DFT results

pyrite-type FeTe₂ was studied in PBE (remark: doubtful: it includes the strain energy of another functional's geometry), where its relative total energy (Pnnm phase taken as zero) equals 45.05 meV per atom. Within PET-OMat-S (machine-learned potential), TiSiC₂ in P3m1, trigonal is found to have a bulk modulus of 175 GPa. Sc₂TiLaO₆ in R32, rhombohedral was studied in PBEsol, where its total magnetic moment per atom equals 0.10 μ_B/atom. Within PBE+U, Y4Mn9O17 in P1 is found to have a unit-cell edge length a of 6.186 angstrom, a lattice parameter b of 6.230 angstrom and a c lattice constant of 11.33 angstrom. Co2CuAl3 in C2/m was studied in PBE, where its formation energy from the elements equals -0.22 eV per atom. Within rVV10, VTa₂C₃ in Immm, orthorhombic is found to have an average DOS within approximately ±0.2 eV of the Fermi level of 0.433 states/eV per atom. Within PBE, Zr2TiSiO8 in Cmmm (-3% uniaxial strain along [100], other dimensions held) is found to have a mean nearest-neighbour distance of 1.872 angstrom, a minimum distance from Si to its nearest neighbors of 1.764 angstrom and a longest center-to-vertex distance in the Si coordination polyhedron of 1.863 angstrom. t-HfO₂ (-1% strain applied along the [001] axis) was studied in PBE, where its unit-cell edge length a equals 3.592 angstrom, its c lattice constant equals 5.176 angstrom, its mass per unit volume equals 10.46 g/cm3, its mean nearest-neighbour distance equals 2.067 angstrom, its minimum distance from O to its nearest neighbors equals 2.067 angstrom and its longest center-to-vertex distance in the O coordination polyhedron equals 2.067 angstrom. In the lab, unstrained HfO2 (phase not stated) shows a density of 10.2 g/cm³. La2ZrTiO7 in Cmc21 (+1% uniaxial strain along [100]) was studied in MACE-MPA-0 (machine-learned potential), where its atomic volume equals 14.2 Å^3/atom. AlSc₂YN₄ in I4/mmm, tetragonal (-2.4% strain applied along the [001] axis) was studied in PBE, where its atomic volume equals 11.6 Å^3/atom. Within PBEsol, Rh5B4 in P63/mmc (+2% uniaxial strain along [11-20]) is found to have an atomic volume of 10.7 Å^3/atom. In experiments on unstrained Rh5B4 (P63/mmc), the volume is 10.72 Å³/atom (diffraction). Within PBEsol, an atomically thin sheet of NiCuO₄ (in-plane εxx = εyy = +1%) is found to have a mean nearest-neighbour distance of 1.859 angstrom, a vertical distance between the top and bottom atoms of 1.932 angstrom, a minimum distance from Ni to its nearest neighbors of 1.847 angstrom and a longest center-to-vertex distance in the Ni coordination polyhedron of 1.861 angstrom. InScO₃ in R3c, rhombohedral (6 GPa) was studied in HSE06, where its calculated smallest valence-to-conduction band gap at the same k-point equals 4.636 eV. Within WC, NiTi₅BSi₂ in Amm2, orthorhombic (+2% biaxial strain in (001), no Poisson relaxation) is found to have an average DOS within approximately ±0.2 eV of the Fermi level of 0.973 states/eV per atom, a strain energy per atom of 13.31 meV per atom and a mean in-plane stress σ∥ (positive = tensile) of 7.112 GPa. Within PET-OMAD-S (machine-learned potential), Ga2CS in P3m1 is found to have a bulk modulus of 90 GPa. Within MACE-MPA-0 (machine-learned potential), SnZrBa₂O₆ in P4/mmm, tetragonal is found to have a bulk modulus of 141 GPa. double perovskite CaBa₂TeO₆ (12 GPa) was studied in PBE, where its atomic volume equals 13.9 Å^3/atom. GdLa2Cd2As6 in C2/m was studied in PBE+U, where its formation energy from the elements equals -0.86 eV per atom. orthorhombic ScLaO₃ (+2.4% biaxial strain in (001), no Poisson relaxation) was studied in PBE, where its calculated band-gap energy equals 3.88 eV. As measured, unstrained ScLaO3 (Pnma) has a band gap of 6.0 eV (onset of optical conductivity). Pd₂LaGe₂ in I4/mmm, tetragonal was studied in PBE, where its average DOS within approximately ±0.2 eV of the Fermi level equals 0.547 states/eV per atom. Within GFN1-xTB (tight binding), Al₃GaPAs₃ in Cm, monoclinic (+0.8% strain applied along the [010] axis) is found to have an atomic volume of 22.1 Å^3/atom. Within PBE, Co3PdSi4 in R3 is found to have an average DOS within approximately ±0.2 eV of the Fermi level of 0.425 states/eV per atom. Within PBE, Zn₂SnMgO₄ in P4̄2m, tetragonal (12 GPa) is found to have an atomic volume of 12.8 Å^3/atom. Ni₂BaP₂O₈ in R3̄, rhombohedral was studied in revPBE, where its max. atomic spin moment ms equals 1.593 μ_B. Measurements on it find an ordered moment of 2 μB (for Ni, 4.2 K, neutron diffraction). Within MACE-MPA-0 (machine-learned potential), LaMgKH₆ in P3m1, trigonal (remark: without LO-TO splitting) is found to have a highest-frequency Γ mode without LO–TO splitting of 1253 1/cm. HfMoO5 in C2/m (-0.8% uniaxial strain along [100]) was studied in PET-OMat-S (machine-learned potential) (remark: without LO-TO splitting), where its highest-frequency Γ mode without LO–TO splitting equals 910 1/cm. Within PBEsol, GaInCu₂Te₄ in I4̄, tetragonal (-1.5% strain applied along the [001] axis) (remark: doubtful: the gap is so narrow that the bands may be inverted) is found to have an electron band mass of 0.03 m₀. Within PBE+D4, AlInO₃ in R3, rhombohedral (remark: doubtful) is found to have a reciprocal of the direction-averaged inverse hole effective mass of 3.176 m₀. Within HSE06@PBE, BCT-ZnO is found to have a calculated band-gap energy of 2.56 eV. Experimentally, ZnO (P63mc) has a band gap of 3.37 eV (300 K). Within PBE+D3, NaK₅Se₃ in P6̄2m, hexagonal is found to have a reciprocal of the direction-averaged inverse hole effective mass of 1.229 m₀. Ti3GeO8 in P2/m was studied in HSE06, where its calculated band-gap energy equals 3.14 eV. An atomically thin sheet of Sn₂SeTe₃ was studied in PW91 (remark: doubtful), where its VBM depth below vacuum equals 5.21 eV.